## rhombohedral AgIn$_2$ in R3m, rhombohedral, at p = 1.5 GPa
DFT-PBE results
volume change: -3.229 %

## cubic LaPb$_3$ in Pm$\bar{3}$m, cubic
LDA+SOC results
remark: doubtful
mean magnitude of the group velocity on the Fermi surface: 4.385 10⁵ m/s

## triclinic NiSb$_2$F$_{12}$ in P$\bar{1}$, triclinic
rev-vdW-DF2 results
total magnetic moment per atom: 0.13 μB per atom

## beta-Sn, +1% (001) biaxial strain
GFN1-xTB (tight binding) results
volume per atom: 22.6 Å³/atom
expt.: unstrained Sn (I41/amd): volume 27.05 Å³/atom (diffraction)

## trigonal ordered TaWSe$_{2.5}$Te$_{1.5}$ in P3m1, trigonal, -2.25% biaxial (0001) strain at constant perpendicular cell length
PBE+D3(BJ) results
remark: doubtful: the average over energy may be far from the value at the Fermi level itself, and can even change the other way
near-Fermi-level density of states (DOS, window half-width ≈ 0.4 eV): 0.445 states/eV per atom

## monoclinic MoSi$_3$C$_4$ in Cm, monoclinic, uniaxial strain ∥ [001]: -2%
GFN1-xTB (tight binding) results
remark: doubtful: the average over energy may be far from the value at the Fermi level itself, and can even change the other way
near-Fermi-level density of states (DOS, window half-width ≈ 0.4 eV): 0.204 states/eV per atom

## tetragonal NbSiBi in P4/nmm, tetragonal
PET-OMat-S (machine-learned potential) results
volume per atom: 19.9 Å³/atom

## monoclinic ordered YGa$_{0.5}$Al$_{0.5}$P$_2$ in Cm, monoclinic
DFT-PBEsol results
formation energy: -0.61 eV atom⁻¹

## Sr2TiNbO6 in P4/mmm, -0.8% biaxial strain in the (110) plane
DFT-PBEsol results
volume per atom: 12.3 Å³/atom

## monoclinic Hf$_2$Ru$_5$N$_7$ in C2/m, monoclinic
RPBE results
remark: doubtful: it includes the strain energy of another functional's geometry
formation energy: 0.12 eV atom⁻¹

## R8 Si in R-3
Tersoff (force field) results
volume per atom: 18.2 Å³/atom
expt.: Si (Fd-3m): volume 20.02 Å³/atom (298 K, diffraction)

## monoclinic NaBO$_2$ in P2$_1$/c, monoclinic
SevenNet-0 (machine-learned potential) results
K$_0$: 43 GPa

## monoclinic ordered ScGa$_{0.5}$Al$_{0.5}$O$_3$ in Cm, monoclinic
DFT-PBEsol results
effective mass of electrons: 0.57 m_e

## trigonal ordered In$_{0.25}$Ga$_{0.75}$Se$_{0.5}$S$_{0.5}$ in P3m1, trigonal
PBE+D3(BJ) results
remark: doubtful
relative permittivity ε$_r$ (electronic contribution, averaged over directions): 7.339
zero-frequency electronic refractive index (directional average): 2.709

## monoclinic NiAu in C2/m, monoclinic, -2% (100) biaxial strain
DFT-PBE results
volume per atom: 14.0 Å³/atom

## GeSb in Fm-3m
DFT-PBE results
formation energy: 0.14 eV atom⁻¹

## B2 CuPd in Pm$\bar{3}$m, cubic
PW91 results
remark: doubtful
near-Fermi-level density of states (DOS, window half-width ≈ 0.4 eV): 0.653 states/eV per atom

## tetragonal BaO$_2$, uniaxial strain ∥ [100]: -1%
DFT-PBEsol results
low-frequency dielectric constant: 15.5
expt.: unstrained BaO2 (C11, I4/mmm): static permittivity 10.7 (at 2 MHz)

## La2CrNiO6 in R-3
DFT-PBE results
total magnetic moment per atom: 0.40 μB per atom

## monoclinic MgCdZnO$_3$ in Cm, monoclinic, uniaxial strain ∥ [001]: +2%
DFT-PBEsol results
unit-cell edge length a: 11.06 Å
cell parameter along the b axis: 3.295 Å
c lattice constant: 4.816 Å
volumetric mass density: 5.252 g/cm³
mean nearest-neighbor separation: 2.007 Å
shortest center-to-vertex distance in the O coordination polyhedron: 1.964 Å

## Au2Nb3S6Te in P-62m
PET-OMAD-S (machine-learned potential) results
formation energy: -0.86 eV atom⁻¹

## tetragonal CeFeCoGe$_2$ in I$\bar{4}$m2, tetragonal
DFT-PBEsol results
near-Fermi-level density of states (DOS, window half-width ≈ 0.2 eV): 1.084 states/eV per atom

## rocksalt RbBr, at p = 4 GPa
revTPSS results
calculated energy band gap: 5.15 eV
expt.: RbBr (rocksalt, Fm-3m) at ambient pressure: band gap 7.4 eV

## Hf2Zr2C3As in R-3m
PET-MAD-S 1.6 (machine-learned potential) results
volume per atom: 14.4 Å³/atom